Calculated properties

Al4P3As in P3m1 / r²SCAN / cell volume per atom 21 Å³ per atom
Y2HfZrN2O4 in C2 / r²SCAN (remark: without LO-TO splitting) / highest-frequency Γ mode without LO–TO splitting 841 cm-1
InGa3AsN3 in Pm / PET-OMAD-S (machine-learned potential) / enthalpy of formation -0.2 eV per atom
CsZn2BO3Cl2 in R32, biaxially strained by -1.5% in the (0001) plane / GW (G0W0@HSE06) / calculated energy gap 6.8 eV
Ga3AlAsSb3 in Cm / r²SCAN / average nearest-neighbor distance at the 4-coordinate As site 2.509 angstrom
Pt4BP in P4/mmm / SevenNet-l3i5 (machine-learned potential) / cell volume per atom 14 Å³ per atom
Sr2SiO4 in I4/mmm / MACE-MPA-0 (machine-learned potential) / cell volume per atom 12 Å³ per atom
titanium aluminum carbide (Ti5AlC2) in P-6m2 / r²SCAN / enthalpy of formation -0.7 eV per atom
Ni-Au-Cu compound NiAu2Cu in Pmmm / WC / average DOS within approximately ±0.2 eV of the Fermi level 0.518 states/eV per atom / mean magnitude of the group velocity on the Fermi surface 5.222 10⁵ m/s
La-Zn-Sn compound La3Zn2Sn in P4/mmm / r²SCAN / product of resistivity and electron mean free path along the c direction 21.92 10⁻¹⁶ Ω m²
Co-Pt-Ni compound Co3Pt3Ni2 in Fmmm / LDA (remark: doubtful: it includes the strain energy of another functional's geometry) / enthalpy of formation 0.0 eV per atom
niobium aluminum carbide (Nb3AlC) in Pm-3m / r²SCAN / calculated density 6.693 g/cm^3 / average nearest-neighbor distance 2.321 angstrom / a-axis lattice constant 4.288 angstrom / average nearest-neighbor distance at the 2-coordinate Nb site 2.144 angstrom
In3Al2P3As2 in R3m / r²SCAN0 / calculated energy gap 2.4 eV
Hf-Pt-Zn compound Hf4PtZn in Cmmm / HISS / average DOS within approximately ±0.2 eV of the Fermi level 0.455 states/eV per atom
Sn3GeTe4 in P3m1 / vdW-DF3-opt2 / average DOS within approximately ±0.4 eV of the Fermi level 0.155 states/eV per atom / mixing energy relative to GeTe and SnTe in the P3m1 structure 5.145 meV/atom
Ba4RhAsBr2 in P2/m / EV93 / orientationally averaged electronic relative permittivity εr,∞ 6.482 / orientationally averaged refractive index in the long-wavelength limit 2.546
V-Ni compound VNi in P2_1/m, -0.8% uniaxial strain parallel to [010] / r²SCAN / cell volume per atom 12 Å³ per atom
RbICl2 in P63/mmc / GGA-PBEsol / static εr 5
SrHN in I4mm / DD-RSH-CAM / calculated lowest direct bandgap 3.947 eV
scandium gold tin germanide (Sc2Au2SnGe) in P-4m2 / HSE06 (remark: doubtful: it includes the strain energy of another functional's geometry) / mixing energy relative to ScAuSn and ScAuGe in the F-43m structure 15.34 meV/atom
Cu-Zn-Al compound Cu3Zn2Al in Cmmm / r²SCAN / calculated energy gap 0.0 eV
scandium aluminum arsenide (ScAl4As5) in I-4 / GGA-PBEsol / minimum optical phonon frequency ω_min at the Γ point (imaginary modes negative) 86.94 cm-1 / orientationally averaged electronic relative permittivity εr,∞ 9.854 / orientationally averaged refractive index in the long-wavelength limit 3.139 / signed birefringence (nε − nω) 0.002
Mn-Co-Zn compound MnCoZn4 in P4/mmm, -3% uniaxial strain parallel to [100] / GGA-PBEsol / cell volume per atom 13 Å³ per atom
Zr-Pt-Ag-Au compound Zr8Pt2AgAu in I4/mmm / SOGGA / average DOS within approximately ±0.4 eV of the Fermi level 0.644 states/eV per atom / mixing energy relative to Zr4PtAg and Zr4PtAu in the P4/mmm structure -1.171 meV/atom
Ba2SiO4 in I4/mmm / r²SCAN / orientationally averaged electronic relative permittivity εr,∞ 3.949 / orientationally averaged refractive index in the long-wavelength limit 1.987 / signed birefringence (nε − nω) -0.043 [expt.: Ba2SiO4 (Pnma): refractive index = 1.81 (at 589 nm, least principal value, immersion)]
Y-In compound Y3In in P4/mmm / GGA-PBEsol / incompressibility 48 GPa
Ga3NAs2 in P3m1, at a pressure of 3 GPa / GGA-PBEsol / relative volume change -3.300 %
Ag3SbS2Se2 in C2 / PET-OMAD-S (machine-learned potential) / incompressibility 51 GPa
Sc-Pt-Zn compound ScPt2Zn3 in P6/mmm / HSE06 / elastic tensor component C33 283.0 GPa / elastic tensor component C44 47.02 GPa / Voigt-Reuss-Hill Poisson ratio ν_VRH 0.336 / polycrystalline longitudinal sound velocity 4.385 km/s / isotropic aggregate VS 2.178 km/s / ΘD (elastic) 286.8 K
CdZnSeTe in P3m1 / r²SCAN / cell volume per atom 29 Å³ per atom
InGaPAs in P3m1, biaxially strained by -1.6% in the (10-10) plane / PBEsol+D3(BJ) (remark: doubtful: the gap is so narrow that the bands may be crossed or inverted) / calculated lowest direct bandgap 0.057 eV
CsKGaInCl6 in R3 / HSE06 / calculated energy gap 2.5 eV